First-principles data

formula, space group, expt., functional, result
bcc Rb, -, "volume 88.56 Å³/atom (90 K, diffraction)", revPBE+D3, V/N 90 Å3/atom
LiNb3O8, P21/c, "band gap 3.76 eV (powder, diffuse reflectance)", HSE06, "calculated smallest direct band-gap energy E_g,dir 4.79 eV"
Ti3GeC2, P63/mmc, "shear modulus 145 GPa (polycrystal, 298 K, resonant ultrasound spectroscopy), Young's modulus 340 GPa (300 K, ultrasonic pulse echo), Poisson's ratio 0.19", MS2, G_iso 142 GPa; isotropic Young's modulus 341 GPa; Poisson coefficient ν in the isotropic approximation 0.202; C11 384 GPa; C12 96.2 GPa; C13 100 GPa
Bi2MnTe4, R-3m, -, r²SCANh, G_iso 14.4 GPa; isotropic Young's modulus 35.7 GPa; Poisson coefficient ν in the isotropic approximation 0.242; C11 66.2 GPa; C12 21.2 GPa; C13 10.9 GPa
CeAl2, Fd-3m, "a = 8.06 Å (C15 (Cu2Mg type), diffraction)", optB86b-vdW, unit cell dimension a 7.925 angstrom
zircon-type EuVO4, -, -, r²SCAN+rVV10, "calculated smallest direct band-gap energy E_g,dir 0.55 eV"
Ta4AlC3 MAX phase, -, "shear modulus 132 GPa (β, 413 MAX phase), Young's modulus 324 GPa (β, 413 MAX phase), Poisson's ratio 0.23 (β)", rVV10, G_iso 146 GPa; isotropic Young's modulus 362 GPa; Poisson coefficient ν in the isotropic approximation 0.239; C11 423 GPa; C12 146 GPa; C13 145 GPa
NdB6, Pm-3m, "C11 469 GPa (single crystal, 200 K, ultrasonic), C12 73 GPa (single crystal, 200 K, ultrasonic)", BLYP, G_iso 106 GPa; isotropic Young's modulus 263 GPa; Poisson coefficient ν in the isotropic approximation 0.237; C11 437 GPa; C12 31.4 GPa; C13 31.4 GPa
columbite-type NiNb2O6, -, volume 11.16 Å³/atom (diffraction), r²SCAN+D3, V/N 11 Å3/atom
alpha-ThSi2-type LaSi2, -, a = 4.28 Å (ThSi2 type), rVV10, unit cell dimension a 4.377 angstrom; c 13.935 angstrom
cubic SrF2, Fm-3m, formation enthalpy -1214 kJ/mol (298 K), vdW-DF3-opt2, ΔE_f -4.1 eV/atom
Tl3AsSe3, R3m, "C33 37.2 GPa (acoustic velocity), C44 8.15 GPa (acoustic velocity)", PBEsol, C33 28.4 GPa; C44 7.4 GPa; C66 3.2 GPa